crystal & space group & case & functional & remark & result & experimental value \\
\hline
HfTi2NbSi8 & Pm & neutral Ti vacancy (site 1 of 2), supercell size: 24 atoms, reference: pure elements & PET-MAD-S 1.6 (machine-learned potential) & - & defect formation enthalpy ΔH_f 3.1 eV & - \\
Fe2CoAg(110) surface & Pmmm & t_film = 8.6 Å & PBE & - & γ_surf 1.6 J/m2 & - \\
InSe & Pnnm & (010) surface, 5.6 Å film & LDA & doubtful & WF 4.9 eV & InSe (R3m): work function = 4.5 eV ((001) face, XPS secondary-electron cutoff) \\
TaWSi4 & C2/m & neutral Ta vacancy, calculated in a cell of 36 atoms & PBEsol & - & near-Fermi-level density of states (DOS, window half-width ≈ 0.4 eV) 0.286 states/eV per atom & - \\
wurtzite InN & P63mc & (11-20) surface, 7.1 Å film & PBEsol & - & mean nearest-neighbour distance 2.094 Å; separation of the film's two opposite outermost atomic planes 5.386 Å; shortest interatomic distance 2.058 Å & - \\
tetradymite-type Sb2SeTe2 & - & atomically thin sheet, 1-layer & PET-OMat-S+D3(BJ) (machine-learned potential) & - & energy of cleavage 0.4 J/m2 & - \\
HfSiC2 & P1 & C-site B (site 6 of 8), substitution level 1/16 & HSE03 & - & theoretical largest E_g near the Fermi energy 0.232 eV; theoretical E_gap (HOMO-LUMO) 0.216 eV; total magnetic moment per cell 1 μ_B; largest local spin magnetic moment μ_spin 0.230 μ_B & - \\
Ga2SeS & C2/m & atomically thin sheet, 2 layers thick & SevenNet-l3i5+D3(BJ) (machine-learned potential) & - & energy of cleavage 0.3 J/m2 & - \\
Mo4GaSe4S4 & Cm & neutral Mo vacancy (next to 3 Mo, 3 S and 3 Se), supercell size: 26 atoms, reference: pure elements & PBEsol & - & defect formation enthalpy ΔH_f 2.6 eV & - \\
VTaC2(10-10) surface & R-3m & t_film = 3.6 Å & PET-OMat-S (machine-learned potential) & - & γ_surf 2.6 J/m2 & - \\
ScInZr2N4 & R3m & - & r²SCAN & - & unit-cell edge length a 3.251 Å; unit-cell edge length c 31.72 Å & - \\
Sn7ZnO8 & Cm & - & SevenNet-0+D3(BJ) (machine-learned potential) & - & lowest Γ-point phonon frequency excluding acoustic modes (imaginary reported as negative) 53.29 cm-1 & - \\